In experiments on unstrained Cu (Fm-3m), the volume is 11.58 Å³/atom (diffraction). According to r2SCAN meta-GGA, hcp Cu [P63/mmc] (+3% biaxial strain in the (11-20) plane) has a cell volume per atom of 12 A^3/atom.
According to r2SCAN meta-GGA, ZrTi$_3$Si$_2$Ge$_2$ [No. 25] has a N(E) within ~0.2 eV of E$_F$ of 0.428 states/eV per atom.
Measurements on PbSe (Fm-3m) find a volume of 28.67 Å³/atom (298 K, diffraction). According to DFT-LDA, rock salt PbSe [No. 225] has a cell volume per atom of 28 A^3/atom.
According to vdW-DF-C09, TiTaSnS$_6$ [No. 156] (under an applied pressure of 4 GPa) has a N(E) within ~0.2 eV of E$_F$ of 0.270 states/eV per atom.
According to HSE06@PBE, Cd$_2$BiTaO$_6$ [No. 148] (ε$_{biax}$ = -2% in the (0001) plane) has a theoretical smallest direct gap of 3.291 eV.
According to DFT (PBE), Co6InGe6 [P6/mmm] has a formation energy from the elements of -0.1 eV per atom.
At the DFT (PBEsol) level, Hg$_2$NI [No. 160] (under an applied pressure of 2 GPa) shows a cell volume per atom of 24 A^3/atom.
Experimentally, LiCoO2 (R-3m) has a = 2.82, c = 14.06 Å (layered) and a density of 5.1 g/cm³ (layered, theoretical density). According to DFT (PBEsol), layered LiCoO2 [R-3m] has a length of lattice vector a of 2.815 Å, a unit cell dimension c of 13.80 Å, a crystal density of 5.148 g/cm³, a mean nearest-neighbour distance of 1.951 Å and a shortest interatomic distance involving Co of 1.908 Å.